| compound | space group | case | functional | remark | result | measured |
|---|---|---|---|---|---|---|
| FeS | P63/mmc, #194 | - | DFT-PBEsol | - | atomic volume 11.8 Å^3/atom | FeS (P-62c): volume = 15.10 Å³/atom (diffraction) |
| AlSb | - | - | rSCAN | - | formation energy per atom -0.27 eV atom⁻¹ | formation enthalpy = -50.4 kJ/mol |
| CdHgSSe | R3m | at 4 GPa | Stillinger-Weber (force field) | - | atomic volume 24.8 Å^3/atom | - |
| V2WHf2C5 | R-3m | - | MACE-MPA-0 (machine-learned potential) | - | Voigt–Reuss–Hill shear modulus 177.3 GPa; polycrystalline Young's modulus (Hill) 448.3 GPa; elastic tensor component C11 551.8 GPa; elastic tensor component C12 190.5 GPa; elastic tensor component C13 224.8 GPa; elastic tensor component C33 475.4 GPa | - |
| Ni5Ge3 | C2/c, #15 | -1% biaxial strain in the (100) plane | DFT-PBEsol | - | atomic volume 11.9 Å^3/atom | - |
| VMo2WS8 | Imm2, #44 | - | GFN1-xTB (tight binding) | doubtful: it relaxed to a cell whose proportions differ from the given one's by over 8% | incompressibility 50 GPa | - |
| ZnCdMgO3 | P3m1, #156 | -2% biaxial strain in the (11-20) plane | DFT (LDA) | - | atomic volume 10.2 Å^3/atom | - |
| K2SbNbO6 | Fm-3m, #225 | - | DFT-PBEsol | doubtful | m_h* (harmonic average over directions) 1.333 m₀ | - |
| TiSn3S8 | R-3m | - | HSEsol | - | theoretical lowest direct bandgap 1.340 eV | - |
| InGaB2N4 | P2/m, #10 | - | DFT-PBEsol | - | transverse acoustic velocity v_T in polycrystalline form 2.954 km/s; θ_D^el 443.5 K | - |
| Bi4S3Te3 | Immm, #71 | - | MACE-MPA-0 (machine-learned potential) | - | atomic volume 30.3 Å^3/atom | - |
| TiZrSrBaO6 | Pmm2, #25 | +3% biaxial strain in the (001) plane | DFT-PBEsol | - | m_h* (harmonic average over directions) 1.887 m₀; total energy per atom referenced to zero strain 22.37 meV per atom; avg. in-plane stress (+ = tension) 8.562 GPa | - |
| Sc2HgS4 | P-42m, #111 | - | DFT-PBE | - | electron band mass 0.28 m₀ | - |
| TiAl2SrO6 | P4/mmm, #123 | - | DFT (LDA) | - | theoretical E_g 0.36 eV | - |
| alpha-AlLiO2 | - | +1% uniaxial strain along [0001] | PBE+D3(BJ) | - | atomic volume 8.1 Å^3/atom | unstrained AlLiO2 (P41212): volume = 10.43 Å³/atom (345 K, diffraction) |
| In2GaAlO6 | R3 | - | DFT-PBE | - | theoretical lowest direct bandgap 2.344 eV | - |